According to DFT-PBEsol, GaPdZr (P-6m2) has an ab-plane ρ × λ of 21.46 10⁻¹⁶ Ω m², a ρλ figure of merit for c-axis transport of 5.459 10⁻¹⁶ Ω m², a Poisson's ratio ν_H in the Hill approximation of 0.323, a v_L (polycrystal) of 4.975 km s⁻¹, an aggregate shear-wave velocity V_S of 2.545 km s⁻¹ and an elastic Debye temperature θ_D of 331.9 K.

At the DFT (r2SCAN) level, ZrMg2O4 (Imma) shows a heat of formation of -3.22 eV per atom.

According to WC, AlBP2 (R3m) (at 6 GPa) has a cell volume per atom of 15.1 A^3/atom.

At the PET-OMAD-S (machine-learned potential) level, MgCaS2 (R-3m) shows a cell volume per atom of 19.7 A^3/atom.

At the DFT (r2SCAN) level, AlGa3PAs3 (Pmm2) (-1.5% uniaxial strain along [010]) shows a computed direct band gap of 1.467 eV.

According to HSE06+BSE, AlGa3O6 (R-3) has an index of refraction n at a wavelength of 589 nm accounting for electron-hole attraction of 2.017.

At the SevenNet-0 (machine-learned potential) level, AlFeMnMo (P4mm) shows a heat of formation of -0.24 eV per atom.

At the DFT (LDA) level, PbSn2SiO8 (Cmmm) shows a heat of formation of -2.00 eV per atom.

According to hybrid DFT (HSE06), MnP-type tungsten phosphide (+2% biaxial strain in the (010) plane) has a lowest Γ-point phonon frequency excluding acoustic modes (imaginary reported as negative) of 117.1 cm⁻¹.

According to EV93, ZnTeO4 (P2/c) has a computed direct band gap of 1.597 eV.

At the DFT-PBEsol level, Al3GaP3Sb (R3m) shows an elastic constant C33 of 145.4 GPa, an elastic constant C44 of 36.78 GPa, a Poisson's ratio ν_H in the Hill approximation of 0.269, a calculated Vickers hardness (empirical relation) of 6.218 GPa, a v_L (polycrystal) of 6.192 km s⁻¹ and an aggregate shear-wave velocity V_S of 3.481 km s⁻¹.

At the SOGGA level, ZrPtAg2 (Cmcm) shows a heat of formation of -0.39 eV per atom.

At the hybrid DFT (HSE06) level, rock-salt quicklime (Fm-3m) shows a cell volume per atom of 13.8 A^3/atom. In experiments on it, the volume is 13.92 Å³/atom (300 K, diffraction).

According to DFT-PBEsol, CsO2Cl (C2/c) (remark: doubtful) has an electron effective mass of 2.43 mₑ.

According to DFT (r2SCAN), AlGa3P2As2 (R3m) (+3% biaxial strain in the (11-20) plane) (remark: doubtful) has a static dielectric constant κ of 12.4.

At the DFT-PBEsol level, Hf4C2SiSn (P-6m2) shows a lowest Γ-point phonon frequency excluding acoustic modes (imaginary reported as negative) of 59.45 cm⁻¹, a phonon-limited basal-plane resistivity at 300 K of 16.50 uOhm cm, a phonon-limited resistivity along the c axis at 300 K of 38.93 uOhm cm, an electron-phonon coupling parameter of 0.326 and an electronic mean free path at T = 300 K of 10.04 nm.

According to WC, FeSr2BaO5 (Immm) has a N(E) within ~0.4 eV of E_F of 0.338 states/eV per atom and a spin polarisation of the electronic states near the Fermi level of -77.83 %.

At the DFT-PBEsol level, Zn2SrBaO2S2 (P3m1) shows a heat of formation of -1.85 eV per atom.

According to HISS, Cu2SiTe3 (Cmc2_1) has a computed direct band gap of 1.678 eV.

According to vdW-DF3-opt2, Be6S5O (P31m) has a harmonic mean of the directional hole effective masses of 0.590 mₑ and a ΔE_mix vs. P63mc BeO and P63mc BeS of 95.76 meV/atom.

According to SCAN, Ta2AlC (R3m) has a N(E) within ~0.2 eV of E_F of 0.305 states/eV per atom and an average electron speed at the Fermi level of 6.143 10⁵ m/s.

At the HSEsol level, NiVZrSi3 (Amm2) shows a bulk elastic modulus of 161 GPa.

At the DFT (LDA) level, SnSi3 (P-4m2) (-1.5% uniaxial strain along [100]) shows a cell volume per atom of 22.8 A^3/atom.

According to DFT (r2SCAN), VCrNi8 (P4/m) has a crystallographic density D_x of 8.941 g/cm³, a mean nearest-neighbor separation of 2.451 Å, a length of lattice vector a of 5.554 Å, a cell length c of 3.446 Å, an average distance d_avg from V to the 12 nearest atoms of 2.476 Å and an average distance d_avg from Cr to the 12 nearest atoms of 2.456 Å.

At the GFN1-xTB (tight binding) level, GeSi2C3 (Cm) (+1% biaxial strain in the (001) plane) shows a strain energy E_s of 2.757 meV/atom and a half-trace of the in-plane stress tensor (compression negative) of 3.656 GPa.

According to DFT-PBEsol, BiGa2Rh4Ta4Sb (I-4) has a lowest Γ-point phonon frequency excluding acoustic modes (imaginary reported as negative) of 94.58 cm⁻¹.

At the PET-MAD-S 1.6 (machine-learned potential) level, Hg2Li2RbCsTe4 (Cmm2) shows a heat of formation of -0.89 eV per atom.

At the HISS level, W2Mo (Cmcm) shows a lowest Γ-point phonon frequency excluding acoustic modes (imaginary reported as negative) of 127.1 cm⁻¹.

According to hybrid DFT (HSE06), Sn3HfO8 (Pmmm) has a computed band gap of 3.41 eV.

At the rev-vdW-DF2 level, BiAsTe (C2/m) (at 1 GPa) shows a cell volume per atom of 31.8 A^3/atom.

At the DFT-PBEsol level, GaAl3InCuO8 (R3m) shows a cell volume per atom of 10.2 A^3/atom.

At the PBEsol+D3 level, SeOF2 (seleninyl fluoride) (P2_1/m) (at 4 GPa) shows a cell volume per atom of 12.5 A^3/atom. As measured, SeOF2 (Pca21) at ambient pressure has a volume of 16.44 Å³/atom (diffraction).